C10H12O4N2 (P-1): theory against experiment

Volume
- calculated, BEEF-vdW: 9.783 Å³/atom
- calculated, r²SCAN+rVV10: 8.46 Å³/atom
- calculated, HSE06+D3(BJ): 8.835 Å³/atom
- calculated, r²SCAN+D3(BJ): 8.551 Å³/atom
- calculated, HSE06+D3: 8.707 Å³/atom
- calculated, rVV10: 8.625 Å³/atom
- calculated, r²SCAN+D3(BJ)-ATM: 8.652 Å³/atom
- measured: 9.23 Å³/atom (294 K, diffraction)